rutile SnO2 | HSEsol | theoretical energy gap: 2.63 eV; vs experiment: band gap = 3.6 eV (tetragonal)
AgCl in R3m, rhombohedral | HSE | theoretical energy gap: 2.65 eV; vs experiment: AgCl (phase not stated): band gap = 3.2 eV (50 K)
SnTeS4 in P2/m, monoclinic, shear strain of +4.5% between the [100] and [010] directions | HSE06+D3 | theoretical energy gap: 1.33 eV
Li2CdGeSe2Te2 in Fmm2 | HSE | theoretical energy gap: 1.43 eV
K2Au2ZrTe4 in C222, orthorhombic | HSE | theoretical energy gap: 1.16 eV
C11H17NO3 in P1, triclinic, +1.5% uniaxial deformation along [001] | DD-r2SCANH | theoretical energy gap: 7.80 eV
CH5NS2 in Pc, at 4 GPa | DFT-LDA | theoretical energy gap: 1.07 eV
Rh2NiAgAl4 in Amm2, orthorhombic, at a pressure of 10 GPa | HSE | theoretical energy gap: 0.00 eV
Mg4SSe2Te in C222, orthorhombic, +0.8% uniaxial deformation along [001] | TASK | theoretical energy gap: 4.36 eV
COTe in R3m | HSE06+D3 | theoretical energy gap: 3.98 eV
stannite Cu2ZnGeSe4 in I-42m | BLYP | theoretical energy gap: 0.00 eV; vs experiment: Cu2ZnGeSe4 (phase not stated): band gap = 1.6 eV (direct)
TaAu6Sb in P4/mmm | HSE12s | theoretical energy gap: 0.00 eV
Ti3C2Si MAX phase, shear strain of +1.5% between the [11-20] and [0001] directions | TASK | theoretical energy gap: 0.00 eV; vs experiment: unstrained Ti3C2Si (P63/mmc): band gap = 0 eV (a metal, no gap)
AgCd2GaS4 in Pmn21 | GGA-PBEsol | theoretical energy gap: 0.98 eV; vs experiment: band gap = 2.28 eV (single crystal, 297 K, optical absorption edge)
Y2AuCd in Fm-3m, cubic | rev-vdW-DF2 | theoretical energy gap: 0.00 eV
Ga2YB2N5 in R3m, rhombohedral | HSE | theoretical energy gap: 2.54 eV